DFT results

PET-OMat-S (machine-learned potential) predicts that the gold indium antimonide Au3InSb2 (I4/mmm) (remark: without LO-TO splitting) has a highest phonon wavenumber at q = 0 (without LO–TO splitting) of 136 1/cm.

PET-OMat-S (machine-learned potential) gives ordered Cd0.75Hg0.25TlCl (I-42m) (-1.2% equibiaxial strain in (001)) (remark: without LO-TO splitting) a highest phonon wavenumber at q = 0 (without LO–TO splitting) of 98 1/cm.

GGA-PBEsol predicts that zinc-blende ZnS (-3% equibiaxial strain in (111)) (remark: without LO-TO splitting) has a highest phonon wavenumber at q = 0 (without LO–TO splitting) of 297 1/cm. In the lab, unstrained ZnS (F-43m) shows a highest zone-centre phonon of 278 cm⁻¹ (at 16 K, by Raman scattering).

r²SCAN gives HgZn3S2Te2 (R3m) (remark: without LO-TO splitting) a highest phonon wavenumber at q = 0 (without LO–TO splitting) of 326 1/cm.

PET-MAD-S 1.6 (machine-learned potential) gives GaAl2N3 (I4/mmm) (at 10 GPa) (remark: without LO-TO splitting) a highest phonon wavenumber at q = 0 (without LO–TO splitting) of 743 1/cm.

MACE-MPA-0 (machine-learned potential) gives Ag2TeI4 (I4/m) (-1.6% equibiaxial strain in (100)) (remark: without LO-TO splitting) a highest phonon wavenumber at q = 0 (without LO–TO splitting) of 132 1/cm.

r²SCAN predicts that ordered Rb0.8Cs0.2H (R-3m) (remark: without LO-TO splitting) has a highest phonon wavenumber at q = 0 (without LO–TO splitting) of 745 1/cm.

r²SCAN predicts that Mg6NiPtPd4 (I4/mmm) (+0.8% uniaxial strain along [001]) (remark: without LO-TO splitting) has a highest phonon wavenumber at q = 0 (without LO–TO splitting) of 329 1/cm.

Stillinger-Weber (force field) gives Cd2Zn2SSe3 (R3m) (remark: without LO-TO splitting) a highest phonon wavenumber at q = 0 (without LO–TO splitting) of 417 1/cm.

HSE06 predicts that W2V3 (Fmmm) (remark: without LO-TO splitting) has a highest phonon wavenumber at q = 0 (without LO–TO splitting) of 300 1/cm.

GGA-PBEsol gives intermetallic V5Ru (Cmmm) (remark: without LO-TO splitting) a highest phonon wavenumber at q = 0 (without LO–TO splitting) of 308 1/cm.

PET-OMat-S (machine-learned potential) predicts that Fe2Pb2OS2F2 (I4/mmm) ((001) plane strained biaxially by -3%, remaining dimensions unchanged) (remark: without LO-TO splitting) has a highest phonon wavenumber at q = 0 (without LO–TO splitting) of 624 1/cm.

GGA-PBEsol predicts that the yttrium nickel silicide YNi2Si2 (I4/mmm) ((110) plane strained biaxially by +2%, remaining dimensions unchanged) (remark: without LO-TO splitting) has a highest phonon wavenumber at q = 0 (without LO–TO splitting) of 358 1/cm.

LDA predicts that LiBC (lithium borocarbide) (P-6m2) (remark: without LO-TO splitting) has a highest phonon wavenumber at q = 0 (without LO–TO splitting) of 1226 1/cm. Experimentally, LiBC (P63/mmc) has a highest zone-centre phonon of 1172 cm⁻¹ (powder, 295 K, micro-Raman).

HSE06 predicts that NaCl-type thallous iodide (constrained to the TlAt lattice) (remark: without LO-TO splitting) has a highest phonon wavenumber at q = 0 (without LO–TO splitting) of 36 1/cm. In the lab, unstrained TlI (CsCl type, Pm-3m) shows a zone-centre TO phonon of 52 cm⁻¹.

GGA-PBEsol gives intermetallic Ag6Zn (C2/m) (remark: without LO-TO splitting) a highest phonon wavenumber at q = 0 (without LO–TO splitting) of 170 1/cm.

PET-OMat-S (machine-learned potential) gives the barium hafnium vanadium oxide BaHfV2O8 (P-3m1) (remark: without LO-TO splitting) a highest phonon wavenumber at q = 0 (without LO–TO splitting) of 951 1/cm.

r²SCAN predicts that intermetallic CdNbNi2 (P4/mmm) (remark: without LO-TO splitting) has a highest phonon wavenumber at q = 0 (without LO–TO splitting) of 244 1/cm.

HSE06 predicts that BaSi2 (barium disilicide) (P4_332) ([001] axis strained by +1.5%, remaining dimensions unchanged) (remark: without LO-TO splitting) has a highest phonon wavenumber at q = 0 (without LO–TO splitting) of 359 1/cm. When BaSi2 (orthorhombic, Pnma) is measured, the highest zone-centre phonon is 486 cm⁻¹ (film, Raman microscopy).

GGA-PBEsol gives the barium strontium manganese oxide Ba2SrMn2O8 (R-3m) (+0.75% equibiaxial strain in (0001)) (remark: without LO-TO splitting) a highest phonon wavenumber at q = 0 (without LO–TO splitting) of 861 1/cm.

r²SCAN gives intermetallic AgCuBi (C2/m) (remark: without LO-TO splitting) a highest phonon wavenumber at q = 0 (without LO–TO splitting) of 183 1/cm.

r²SCAN predicts that the ruthenium germanide Ru5Ge (P-3m1) (remark: without LO-TO splitting) has a highest phonon wavenumber at q = 0 (without LO–TO splitting) of 237 1/cm.

PET-OMat-S+D3(BJ) (machine-learned potential) predicts that stibnite-type bismuth trisulfide (uniaxial [001] strain of -0.8%) (remark: without LO-TO splitting) has a highest phonon wavenumber at q = 0 (without LO–TO splitting) of 296 1/cm.

HSE06 predicts that gamma′-trinickel aluminide (Pm-3m) (+1.2% equibiaxial strain in (110)) (remark: without LO-TO splitting) has a highest phonon wavenumber at q = 0 (without LO–TO splitting) of 329 1/cm.

vdW-DF-C09 gives the hafnium titanium sulfide HfTi2S6 (P-31m) (remark: without LO-TO splitting) a highest phonon wavenumber at q = 0 (without LO–TO splitting) of 351 1/cm.

MACE-MPA-0 (machine-learned potential) gives MoSiC2 (P3m1) (remark: without LO-TO splitting) a highest phonon wavenumber at q = 0 (without LO–TO splitting) of 726 1/cm.

GGA-PBEsol gives ordered Mg0.25Cd0.75Te0.75S0.25 (Cm) (remark: without LO-TO splitting) a highest phonon wavenumber at q = 0 (without LO–TO splitting) of 320 1/cm.

PET-OMAD-S (machine-learned potential) predicts that TiMo2TaSi4 (Pmm2) (remark: without LO-TO splitting) has a highest phonon wavenumber at q = 0 (without LO–TO splitting) of 430 1/cm.

GGA-PBEsol predicts that the rubidium zinc antimonide RbZnSb (P6_3/mmc) (remark: without LO-TO splitting) has a highest phonon wavenumber at q = 0 (without LO–TO splitting) of 206 1/cm.

GGA-PBEsol predicts that the indium tin oxide In4SnO8 (C2/m) ([001] axis strained by -2.4%, remaining dimensions unchanged) (remark: without LO-TO splitting) has a highest phonon wavenumber at q = 0 (without LO–TO splitting) of 697 1/cm.

r²SCAN predicts that MgIr2Ga (P4/mmm) (-1.5% biaxial strain in the (100) plane) (remark: without LO-TO splitting) has a highest phonon wavenumber at q = 0 (without LO–TO splitting) of 381 1/cm.

GGA-PBEsol gives In2SbBi (P-4m2) (remark: without LO-TO splitting) a highest phonon wavenumber at q = 0 (without LO–TO splitting) of 165 1/cm.